Na$_{5}$Li$_{3}$Fe$_{2}$O$_{10}$ (space group No. 2) by r²SCAN+U → maximum on-site magnetic moment 2.57 Bohr magnetons, magnetization 0.00 T, energy of the lowest non-ferromagnetic order relative to the ferromagnetic state -28 meV per magnetic atom
LuCuSe2 (space group P3m1) by r2SCAN → first-stage gravimetric selenium release capacity 10.0 %
TlSnF$_{3}$ (space group No. 160) by r²SCAN+rVV10 → magnetic moment 0.00 μB/atom
barium cobalt orthosilicate (BaCoSiO$_{4}$) (space group No. 9) by PBEsol → enthalpy of formation -2.32 eV atom⁻¹
Rb2FeO3 (space group C2/c), pH: 14 by a Pourbaix diagram (r²SCAN+U, with tabulated energies of ions and oxides) → aqueous decomposition free energy ΔG$_{pbx}$ at 1.23 V and pH 14 0.42 eV atom⁻¹, dissolved plus gaseous atom fraction on an O- and H-free basis (pH = 14, E = 1.23 V) 67 %, PBR based on oxygen-containing solid products (pH 14, 1.23 V) 0.2
K5Na3Pt4As8 (space group Pmm2) by r²SCAN+rVV10 → enthalpy of formation -0.56 eV atom⁻¹
GdCuPb (space group No. 186) by r2SCAN → enthalpy of formation -0.48 eV atom⁻¹
LS2 (Li$_{2}$Si$_{2}$O$_{5}$) (space group No. 37) by G0W0 with the Bethe-Salpeter equation (from r²SCAN) (remark: estimated for the indirect exciton, with the direct one at 7.91 eV) → computed optical band gap (G0W0-BSE) 7.79 eV
K$_{13}$Fe$_{4}$O$_{17}$ (space group No. 82) by r²SCAN+U → cell volume per atom 19.1 Å³/atom
VCo3B6 (space group Amm2) by r2SCAN → computed bandgap 0.00 eV
Na$_{2}$AgO$_{2}$ (space group No. 71) by r2SCAN → computed lowest direct bandgap 0.72 eV
nickel diiodide (NiI$_{2}$) (space group No. 227) by PBEsol → bandwidth W of the frontier d states 0.95 eV, largest hopping integral in the frontier d bands 0.079 eV, electronic dimensionality from the connectivity of the dominant hopping integrals 3, spread in frontier d-orbital energies ε$_{d}$ 0.00 eV
Pr3TiBi5 (space group P63/mcm) by r²SCAN+rVV10 → ρ 9.68 g cm⁻³, energy relative to the most stable decomposition products 9 meV per atom, density of states at the Fermi energy 0.34 per eV per atom
FeReN$_{2}$ (space group No. 187), species: O2 by r2SCAN → energy release (−ΔE) on reactive uptake of O$_{2}$ 5.32 eV per molecule, first-step O$_{2}$ uptake by mass 7.9 %
Ti2TcO6 (space group P-31m) by r²SCAN+U → computed bandgap 1.47 eV
Li$_{2}$CoO$_{2}$ (space group No. 71) by r2SCAN → cell volume per atom 9.9 Å³/atom
manganous oxide (MnO) (space group No. 59) by r²SCAN+U → maximum on-site magnetic moment 3.97 Bohr magnetons, magnetization 0.00 T, energy of the lowest non-ferromagnetic order relative to the ferromagnetic state -148 meV per magnetic atom [measured: MnO (rock-salt, Fm-3m): ordered moment 4.7 μB (for Mn)]
K$_{2}$Fe$_{2}$Cr$_{3}$O$_{9}$ (space group No. 164) by r²SCAN+U → ρ 3.92 g cm⁻³, energy relative to the most stable decomposition products 31 meV per atom, density of states at the Fermi energy 0.13 per eV per atom
Mg$_{2}$NiSi (space group No. 194) by PBEsol → cell volume per atom 16.2 Å³/atom
Na5Al3Cr2O10 (space group P-1) by r²SCAN+U → maximum on-site magnetic moment 2.45 Bohr magnetons, magnetization 0.00 T, energy of the lowest non-ferromagnetic order relative to the ferromagnetic state -10 meV per magnetic atom
RbSbSe$_{2}$ (space group No. 2) by r²SCAN+rVV10 → enthalpy of formation -0.82 eV atom⁻¹
Y2Fe3Co14 (space group R-3m) by r2SCAN → ρ 7.99 g cm⁻³, energy relative to the most stable decomposition products 55 meV per atom, cohesive energy per atom 4.73 eV atom⁻¹, density of states at the Fermi energy 0.98 per eV per atom
orthorhombic YFeO3 (space group Pnma), transition: Néel by r²SCAN linear response, Monte Carlo → linear-response Néel temperature T$_{N}$ 632 K [measured: Néel temperature 650 K (orthorhombic perovskite, polycrystal, neutron diffraction)]
molybdenum(III) chloride (MoCl$_{3}$) (space group No. 148) by r²SCAN+rVV10 → magnetic moment 0.00 μB/atom
CeV2O7 (space group Cmc21) by r2SCAN → enthalpy of formation -2.77 eV atom⁻¹
monoclinic wolframite-type cupric tungstate (space group No. 13) by PBEsol → cell volume per atom 10.8 Å³/atom [measured: CuWO4 (P-1): volume 11.10 Å³/atom (diffraction)]
CeNb$_{2}$O$_{6}$ (space group No. 62) by r²SCAN+U → ρ 5.98 g cm⁻³, energy relative to the most stable decomposition products 24 meV per atom, density of states at the Fermi energy 0.25 per eV per atom
lithium metathioborate (LiBS$_{2}$) (space group No. 69) by r2SCAN → magnetic moment 0.00 μB/atom
Cu$_{5}$Fe$_{3}$Cr$_{2}$S$_{10}$ (space group No. 1), transition: Néel by r²SCAN fit to orders → Weiss temperature θ from a fit to spin-configuration energies -1160 K
Cs$_{3}$AgAu$_{2}$Sb$_{2}$ (space group No. 12) by r²SCAN+rVV10 → cell volume per atom 35.9 Å³/atom
Sr$_{2}$FeO$_{2}$(BO$_{3}$) (space group No. 62) by r2SCAN → ρ 4.94 g cm⁻³, energy relative to the most stable decomposition products 57 meV per atom, cohesive energy per atom 5.86 eV atom⁻¹
SrCdSb$_{2}$ (space group No. 44) by r²SCAN+rVV10 → cell volume per atom 29.5 Å³/atom